rock-salt ScN (Fm-3m)
functional: WC
Poisson's ratio (Hill average): 0.188
longitudinal speed of sound in a polycrystal: 9.965 km/s
transverse speed of sound in a polycrystal: 6.177 km/s
elastic Debye temperature: 906.9 K
lab value: Debye temperature 721 K

cesium rhenium chloride (Cs2ReCl6) (No. 225)
functional: r²SCAN
Poisson's ratio (Hill average): 0.269
longitudinal speed of sound in a polycrystal: 2.338 km/s
transverse speed of sound in a polycrystal: 1.315 km/s
elastic Debye temperature: 138.9 K

silver copper mercury iodide (AgCuHgI4) (No. 16)
functional: GGA-PBE
remark: doubtful
Poisson's ratio (Hill average): 0.301

cubic perovskite CdCsBr3 (No. 221)
functional: PBEsol+D3
Poisson's ratio (Hill average): 0.294
longitudinal speed of sound in a polycrystal: 3.355 km/s
transverse speed of sound in a polycrystal: 1.813 km/s
elastic Debye temperature: 188.9 K

NaCu2 (Fd-3m)
functional: optB88-vdW
Poisson's ratio (Hill average): 0.270
longitudinal speed of sound in a polycrystal: 4.675 km/s
transverse speed of sound in a polycrystal: 2.626 km/s
elastic Debye temperature: 348.8 K

SnSiO4 (No. 216)
functional: GGA-PBE
Poisson's ratio (Hill average): 0.400
longitudinal speed of sound in a polycrystal: 7.229 km/s
transverse speed of sound in a polycrystal: 2.950 km/s
elastic Debye temperature: 350.6 K

sodium gold oxide (Na3AuO) (No. 221)
functional: SCAN
Poisson's ratio (Hill average): 0.239
longitudinal speed of sound in a polycrystal: 3.689 km/s
transverse speed of sound in a polycrystal: 2.161 km/s
elastic Debye temperature: 269.2 K

strontium hafnium oxide (SrHfO3) (No. 221), in the SrTiO3 lattice
functional: GGA-PBEsol
Poisson's ratio (Hill average): 0.301
longitudinal speed of sound in a polycrystal: 7.772 km/s
transverse speed of sound in a polycrystal: 4.148 km/s
elastic Debye temperature: 605.1 K
lab value: unstrained SrHfO3 (orthorhombic perovskite, Pnma): longitudinal speed of sound 6118 m/s, or 6.118 km/s (ceramic, 298 K, 91% dense, ultrasonic pulse-echo), transverse speed of sound 3531 m/s (ceramic, 298 K, 91% dense, ultrasonic pulse-echo), Debye temperature 490 K (ceramic, from elastic constants, 91% dense, ultrasonic pulse-echo)

AgCl (F-43m)
functional: GGA-PBEsol
Poisson's ratio (Hill average): 0.471
longitudinal speed of sound in a polycrystal: 3.018 km/s
transverse speed of sound in a polycrystal: 0.707 km/s
elastic Debye temperature: 81.62 K
lab value: AgCl (Fm-3m): Debye temperature 161 K (single crystal, from elastic constants); AgCl (face centered cubic, Fm-3m): Poisson's ratio 0.4; AgCl (rock salt, Fm-3m): longitudinal speed of sound 3.114 km/s (295 K, Hill average of single-crystal elastic constants, ultrasonic pulse), transverse speed of sound 1.206 km/s (300 K, Hill average of single-crystal constants, ultrasonic pulse)

cubic BaCl2 (No. 225)
functional: TPSS
Poisson's ratio (Hill average): 0.315
longitudinal speed of sound in a polycrystal: 3.639 km/s
transverse speed of sound in a polycrystal: 1.890 km/s
elastic Debye temperature: 196.1 K

Sr2VMoO6 (Fm-3m)
functional: GGA-PBEsol
remark: not the ground state; doubtful
Poisson's ratio (Hill average): 0.281
longitudinal speed of sound in a polycrystal: 7.526 km/s
transverse speed of sound in a polycrystal: 4.156 km/s
elastic Debye temperature: 607.6 K

magnesium oxide (MgO)
functional: GGA-PBE
Poisson's ratio (Hill average): 0.188
longitudinal speed of sound in a polycrystal: 9.453 km/s
transverse speed of sound in a polycrystal: 5.857 km/s
elastic Debye temperature: 905.5 K
lab value: Poisson's ratio 0.18 (298 K), longitudinal speed of sound 9.692 km/s (periclase, single crystal, 298 K, isotropic average from single-crystal data), transverse speed of sound 6.05 km/s (Voigt-Reuss-Hill average of measured elastic constants), Debye temperature 941 K

pyrite-type RuS2 (Pa-3)
functional: GGA-PBE
Poisson's ratio (Hill average): 0.214
longitudinal speed of sound in a polycrystal: 7.433 km/s
transverse speed of sound in a polycrystal: 4.481 km/s
elastic Debye temperature: 597.9 K

TiSiO4 (No. 216)
functional: GGA-PBEsol
Poisson's ratio (Hill average): 0.397
longitudinal speed of sound in a polycrystal: 8.939 km/s
transverse speed of sound in a polycrystal: 3.697 km/s
elastic Debye temperature: 454.2 K

cubic Laves phase Al2Sc
functional: LDA
Poisson's ratio (Hill average): 0.181
longitudinal speed of sound in a polycrystal: 7.979 km/s
transverse speed of sound in a polycrystal: 4.981 km/s
elastic Debye temperature: 635.2 K

Ag3Zn (Pm-3m)
functional: GGA-PBEsol
Poisson's ratio (Hill average): 0.367
longitudinal speed of sound in a polycrystal: 3.998 km/s
transverse speed of sound in a polycrystal: 1.831 km/s
elastic Debye temperature: 243.9 K

cubic GeTiO3
functional: WC
Poisson's ratio (Hill average): 0.305
longitudinal speed of sound in a polycrystal: 8.006 km/s
transverse speed of sound in a polycrystal: 4.241 km/s
elastic Debye temperature: 627.9 K

CdS2 (Pa-3), on the lattice of ZnS2
functional: GGA-PBE
Poisson's ratio (Hill average): 0.396
longitudinal speed of sound in a polycrystal: 5.740 km/s
transverse speed of sound in a polycrystal: 2.387 km/s
elastic Debye temperature: 306.9 K

CsCl-type AlIr
functional: r²SCAN
Poisson's ratio (Hill average): 0.309
longitudinal speed of sound in a polycrystal: 5.449 km/s
transverse speed of sound in a polycrystal: 2.866 km/s
elastic Debye temperature: 401.6 K

δ-NbN
functional: revPBE
Poisson's ratio (Hill average): 0.311
longitudinal speed of sound in a polycrystal: 7.603 km/s
transverse speed of sound in a polycrystal: 3.983 km/s
elastic Debye temperature: 597.9 K
lab value: Poisson's ratio 0.26 (sound velocity), Debye temperature 363 K (calorimetric, heat capacity); NbN (hexagonal epsilon-NbN, P63/mmc): longitudinal speed of sound 8.77 km/s (ceramic, 300 K, ultrasonic interferometry), transverse speed of sound 4.91 km/s (ceramic, 300 K, ultrasonic interferometry)

ScRh (Pm-3m), on the lattice of YRh
functional: r²SCAN
Poisson's ratio (Hill average): 0.272
longitudinal speed of sound in a polycrystal: 4.064 km/s
transverse speed of sound in a polycrystal: 2.276 km/s
elastic Debye temperature: 278.2 K
lab value: unstrained ScRh (CsCl type, Pm-3m): Debye temperature 409 K (calorimetric, extrapolated to 0 K)

vanadium nitride (VN) (No. 225), at 9 GPa
functional: GGA-PBEsol
Poisson's ratio (Hill average): 0.284
longitudinal speed of sound in a polycrystal: 9.885 km/s
transverse speed of sound in a polycrystal: 5.433 km/s
elastic Debye temperature: 892.7 K
lab value: VN (Fm-3m): Poisson's ratio 0.256 (film, VRH average of measured elastic constants); VN (Fm-3m) at ambient pressure: Debye temperature 420 K (calorimetric)

cubic MnCsF3 (No. 221)
functional: r²SCAN
remark: not the ground state
Poisson's ratio (Hill average): 0.293
longitudinal speed of sound in a polycrystal: 4.826 km/s
transverse speed of sound in a polycrystal: 2.612 km/s
elastic Debye temperature: 343.3 K

vacancy-ordered double perovskite Cs2WCl6 (Fm-3m)
functional: GGA-PBEsol
Poisson's ratio (Hill average): 0.274
longitudinal speed of sound in a polycrystal: 2.409 km/s
transverse speed of sound in a polycrystal: 1.344 km/s
elastic Debye temperature: 146.0 K